Calculated properties

Compound	Symmetry	System	Theory	Remark	Result	measured
KRhS2	#166	-	DFT (r2SCAN)	-	enthalpy of formation -0.95 eV atom⁻¹	-
Ti2Pt2GeSi	#115	+2.4% (001) biaxial strain	TPSS	-	atomic volume 17.5 Å^3/atom	-
MgZrZn	#129	+2.4% (001) biaxial strain	HSE12s	without LO-TO splitting	highest Γ-point phonon frequency 250 cm⁻¹	-
EuOH	R-3m	-4.5% biaxial strain in the (0001) plane, other dimensions held	hybrid DFT (HSE06)	-	magnetization M 2.00 μ_B/atom	-
PbCl2-type CaF2	-	-	PET-MAD-S 1.6 (machine-learned potential)	-	E − E_fluorite 32.69 meV per atom	-
CaHfIrAl	#216	-	DFT-PBEsol	without LO-TO splitting	highest Γ-point phonon frequency 309 cm⁻¹	-
RbKZrF6	#149	-	DFT-PBEsol	doubtful	reciprocal of the direction-averaged inverse hole effective mass 5.959 m₀	-
β-cristobalite SiO2	#122	+4.5% (110) biaxial strain	DFT-PBEsol	-	calculated E_g (direct) 5.456 eV	unstrained SiO2 (P42/mnm): optical gap 8.75 eV (single crystal, 290 K, optical absorption threshold)
La3AlO	#221	in the La3SnO lattice	mTASK	doubtful	near-Fermi-level density of states (DOS, window half-width ≈ 0.2 eV) 0.534 states/eV per atom	-
ScNbCr4	F-43m	-	DFT (r2SCAN)	-	crystallographic density D_x 6.782 g cm⁻³; ⟨d_NN⟩ 2.605 angstrom; a-axis lattice constant 6.971 angstrom; average Sc-site bond length (16 nearest neighbors) 2.922 angstrom	-
Rb4KH5	R-3m	-1% biaxial strain in the (0001) plane	DFT (LDA)	-	E(ε) − E(0) 0.491 meV per atom; mean in-plane stress σ_∥ (positive = tensile) -0.334 GPa	-
SrCa3TeS3	Amm2	-	DD-RSH-CAM	-	calculated band gap 3.19 eV	-
ScPdGaAl4	P4/mmm	-	DFT (r2SCAN)	-	enthalpy of formation -0.55 eV atom⁻¹	-
delafossite LaCuO2	R-3m	-	DFT (r2SCAN)	-	atomic volume 18.1 Å^3/atom	volume 18.10 Å³/atom (diffraction)
HfV2Al2In2	Imm2	-	hybrid DFT (HSE06)	-	longitudinal wave velocity of the polycrystalline aggregate 5.294 km s⁻¹; transverse sound velocity v_t of the polycrystalline aggregate 2.937 km s⁻¹; Debye temperature from elastic wave velocities 376.8 K	-
NiSi2	#225	+3% [110] uniaxial strain, lateral dimensions fixed	vdW-DF2	without LO-TO splitting	highest Γ-point phonon frequency 263 cm⁻¹	-
PdInO2	#166	-	SevenNet-0 (machine-learned potential)	-	B_0 128 GPa	-
BaSrAuP	#216	-	TM	-	effective mass of electrons 0.15 m₀	-
MoIr3	#194	+2.4% (11-20) biaxial strain	OFR2	-	near-Fermi-level density of states (DOS, window half-width ≈ 0.2 eV) 0.644 states/eV per atom; E(ε) − E(0) 36.04 meV per atom; mean in-plane stress σ_∥ (positive = tensile) 16.51 GPa	-
Cd2Be3S3Se2	#44	-	HSEsol	-	calculated band gap 2.77 eV	-
Al3NPAs	#44	+0.5% axial strain in the [010] direction	DFT-PBEsol	-	minimum optical phonon frequency ω_min at the Γ point (imaginary modes negative) 96.36 cm⁻¹; average lattice thermal conductivity at room temperature 19.52 W/m·K; average lattice thermal conductivity of the isotopically pure crystal at room temperature 19.52 W/m·K	-
TiCoAgCu	#99	-	DFT-PBEsol	-	B_0 154 GPa	-
Y2PtAg	#225	-	PET-OMAD-S (machine-learned potential)	-	G_Hill 36.28 GPa; E_VRH 96.88 GPa; C11 138.1 GPa; C12 78.07 GPa; C44 41.19 GPa; Poisson's ratio ν_H in the Hill approximation 0.335	-
TiNb2Mn3	#123	+1% axial strain in the [100] direction	DFT (r2SCAN)	-	atomic volume 13.9 Å^3/atom	-
ZrNi2Si2	#139	-1.2% (001) biaxial strain	DFT (r2SCAN)	without LO-TO splitting	highest Γ-point phonon frequency 497 cm⁻¹	-
RuBiSe	#14	-	PET-OMat-S (machine-learned potential)	-	B_0 108 GPa	-
B2 TiRu	-	-4.5% [111] uniaxial strain, lateral dimensions fixed	SevenNet-l3i5 (machine-learned potential)	-	minimum optical phonon frequency ω_min at the Γ point (imaginary modes negative) 168.7 cm⁻¹	-
C49 TiSi2	-	-	rev-vdW-DF2	-	atomic volume 14.4 Å^3/atom	TiSi2 (Fddd): volume 14.14 Å³/atom (diffraction)
CdAs2	#98	-	DFT-PBEsol	-	G_Hill 20.31 GPa; E_VRH 52.99 GPa; C11 50.96 GPa; C12 38.86 GPa; C13 37.08 GPa	-
CSi2Ge3	Imm2	-	DFT (LDA)	doubtful: it includes the strain energy of another functional's geometry	enthalpy of formation 0.31 eV atom⁻¹	-
Ir3Se8	#148	-	hybrid DFT (HSE06)	-	calculated band gap 0.00 eV	-
Pb5S3Te2	C2/m	-	SevenNet-l3i5 (machine-learned potential)	-	G_Hill 21.33 GPa; E_VRH 54.88 GPa; Poisson's ratio ν_H in the Hill approximation 0.286; longitudinal wave velocity of the polycrystalline aggregate 3.057 km s⁻¹; transverse sound velocity v_t of the polycrystalline aggregate 1.673 km s⁻¹; Debye temperature from elastic wave velocities 178.3 K	-